We ran GGA-PBEsol on ordered Zr₀.₅Ti₀.₅C (R3̄m) and found that its V/N is 11 Å3/atom.
When TiHf₂NbO₈ (C2/m) is calculated with GGA-PBE, the V/N is 12 Å3/atom.
We ran r2SCAN+D3(BJ) on Mo4SSe7 (P3m1) (+2% biaxial strain in the (0001) plane) and found that its V/N is 21 Å3/atom.
We ran Stillinger-Weber (force field) on ordered ZnS₀.₅Se₀.₅ (P3m1) and found that its V/N is 21 Å3/atom.
We ran MACE-MPA-0 (machine-learned potential) on ordered W₀.₇₅Mo₀.₂₅C (Imm2) (-1.5% uniaxial strain along [100]) and found that its V/N is 10 Å3/atom.
We ran PET-OMat-S (machine-learned potential) on PtNi₆CuAl₈ (Pmmm) (-0.5% uniaxial strain along [001]) and found that its V/N is 13 Å3/atom.
When RbCd4As3 (R-3m) is calculated with PET-OMat-S (machine-learned potential), the V/N is 28 Å3/atom. As measured, RbCd4As3 (R-3m) has a volume of 26.70 Å³/atom (200 K, diffraction).
When matlockite PbFCl (+1.5% biaxial strain in the (001) plane) is calculated with SevenNet-l3i5 (machine-learned potential), the V/N is 21 Å3/atom. In the lab, unstrained PbFCl (P4/nmm) shows a volume of 20.40 Å³/atom (diffraction).